DFT results

Ge2V2Te5 (#156) by r2SCAN+rVV10 → highest spin magnetic moment among all atomic sites 2.565 μB
Sr2FeSeO6 (#225), at the lattice parameters of Sr2FeSO6 by GGA-PBEsol → highest spin magnetic moment among all atomic sites 3.461 μB
Co2GaO4 (#141) by r²SCAN → highest spin magnetic moment among all atomic sites 2.900 μB
CsRbMnHgF6 (P4/nmm) by PBE+U → highest spin magnetic moment among all atomic sites 4.675 μB
Cs6TiCrO7 (Pc) by PBE+U → highest spin magnetic moment among all atomic sites 1.960 μB
CoRh2O4 (Fd-3m), +1% biaxial strain in the (001) plane by r²SCAN → highest spin magnetic moment among all atomic sites 2.562 μB, E(ε) − E(0) 1.490 meV atom⁻¹, average of the two in-plane principal stresses (tension taken as positive) 2.415 GPa [observed: CoRh2O4 (Fd-3m): ordered moment = 3.11 μB (for Co, at 4 K, by neutron diffraction, on a powder)]
La2FeGaO6 (#148) by r²SCAN → highest spin magnetic moment among all atomic sites 4.098 μB
Sr5Fe2Cr3O14 (#164) by PBE+U → highest spin magnetic moment among all atomic sites 4.210 μB
VSSe, 2D sheet by HSE → highest spin magnetic moment among all atomic sites 1.292 μB
CuNi2I6, 2D sheet by GGA-PBE → highest spin magnetic moment among all atomic sites 1.173 μB
manganese phosphorus trisulfide (#12) by PBE+D2 → highest spin magnetic moment among all atomic sites 2.004 μB [observed: ordered moment = 4.43 μB (monoclinic layered, antiferromagnetic, for Mn, neutron powder diffraction)]
Mg4Co6O13 (#42) by PBE+U → highest spin magnetic moment among all atomic sites 2.960 μB
NiB2C2 (#58) by GGA-PBE → highest spin magnetic moment among all atomic sites 0.000 μB
MnI3O9 (#4) by PBE+U → highest spin magnetic moment among all atomic sites 3.880 μB
CuAlCr4S8 (#216), at 3 GPa by GGA-PBEsol → highest spin magnetic moment among all atomic sites 3.258 μB [observed: CuAlCr4S8 (F-43m) at ambient pressure: ordered moment = 2.2 μB (for Cr, 2 K, powder neutron diffraction)]
MgMnSSe (#160) by HSE (remark: not the ground state) → highest spin magnetic moment among all atomic sites 4.442 μB
GdNiIrGe2 (#129) by PBE+U → highest spin magnetic moment among all atomic sites 6.910 μB
C-type gadolinium(III) oxide by PBE+U → highest spin magnetic moment among all atomic sites 6.837 μB
AgVO2 (#92) by PBE+U → highest spin magnetic moment among all atomic sites 1.890 μB
Sr2NiTeO6 (#87), +1% uniaxial deformation along [001] by HSE (remark: not the ground state) → highest spin magnetic moment among all atomic sites 1.729 μB
Na3MnCPO7 (#11), +1.6% [010] uniaxial strain, lateral dimensions fixed by mBJ → highest spin magnetic moment among all atomic sites 4.596 μB
V2MoCo9 (R3m) by GGA-PBE → highest spin magnetic moment among all atomic sites 0.030 μB
K3PdCoO4 (#63) by r²SCAN → highest spin magnetic moment among all atomic sites 1.760 μB
Mn2PI (#166) by GGA-PBE → highest spin magnetic moment among all atomic sites 3.733 μB
Rb2MnS2 (#72), at the lattice parameters of Rb2MnSe2 by GGA-PBEsol → highest spin magnetic moment among all atomic sites 4.474 μB
YCoFeO4 (P-1) by PBE+U → highest spin magnetic moment among all atomic sites 4.230 μB
KFe2F7 (Cmmm) by r²SCAN → highest spin magnetic moment among all atomic sites 4.250 μB
CaNi2SnO6 (#38) by r²SCAN → highest spin magnetic moment among all atomic sites 0.990 μB
cerium hexaboride (#221), -0.5% uniaxial deformation along [111] by LDA → highest spin magnetic moment among all atomic sites 0.572 μB [observed: unstrained CeB6 (CaB6 type, Pm-3m): ordered moment = 0.7 μB (for Ce, 1.3 K)]
CaCuV4O12 (#2), +1.5% biaxial strain in (001), no Poisson relaxation by GGA-PBE → highest spin magnetic moment among all atomic sites 0.593 μB, E(ε) − E(0) 1.335 meV atom⁻¹, average of the two in-plane principal stresses (tension taken as positive) 1.332 GPa
RbFe3F10 (#121) by r²SCAN → highest spin magnetic moment among all atomic sites 4.280 μB
ZnVO3 (Cmcm) by vdW-DF → highest spin magnetic moment among all atomic sites 0.995 μB